DFT results

[PBE+rVV10L+U] wurtzite zinc monosulfide in P6₃mc, no. 186, at 16 GPa: average volume per atom = 16.3 A^3/atom [measured: ZnS (P63mc) at ambient pressure: volume 19.81 Å³/atom (diffraction)]
[DFT (PBE)] trigonal TaRe₂ in P3̄m1, no. 164: average volume per atom = 16.0 A^3/atom
[rSCAN] alpha-lithium aluminium oxide in R3̄m, no. 166, at 3 GPa: average volume per atom = 7.8 A^3/atom [measured: LiAlO2 (P41212) at ambient pressure: volume 10.43 Å³/atom (345 K, diffraction)]
[PET-MAD-S 1.6 (machine-learned potential)] trigonal Al₂PAs in P3m1, no. 156, +3.6% biaxial strain in the (0001) plane: average volume per atom = 23.0 A^3/atom
[PET-OMAD-S (machine-learned potential)] orthorhombic SrPb in Cmcm, no. 63: average volume per atom = 35.4 A^3/atom [measured: volume 35.66 Å³/atom (diffraction)]
[vdW-DF-cx] hexagonal AlCu in P6₃/mmc, no. 194: average volume per atom = 13.5 A^3/atom [measured: AlCu (C2/m): volume 14.03 Å³/atom (diffraction)]
[DFT (PBE)] rock-salt MgS in Fm-3m, +1.5% uniaxial strain along [110]: average volume per atom = 18.0 A^3/atom [measured: unstrained MgS (Fm-3m): volume 17.61 Å³/atom (diffraction)]
[GFN1-xTB (tight binding)] tetragonal InGaN₂ in P4̄m2, no. 115, -1.2% uniaxial strain along [001]: average volume per atom = 14.8 A^3/atom
[PBE+D3] rock-salt CsF in Fm-3m: average volume per atom = 28.7 A^3/atom [measured: volume 27.11 Å³/atom (diffraction)]
[DFT (PBE)] cristobalite-like germanium(IV) selenide in I4̄2d, no. 122: average volume per atom = 29.6 A^3/atom
[optB88-vdW] L12 ScIn₃: average volume per atom = 23.5 A^3/atom [measured: volume 22.18 Å³/atom (diffraction)]
[rev-vdW-DF2] SrHCl in P4/nmm: average volume per atom = 19.5 A^3/atom [measured: volume 19.50 Å³/atom (diffraction)]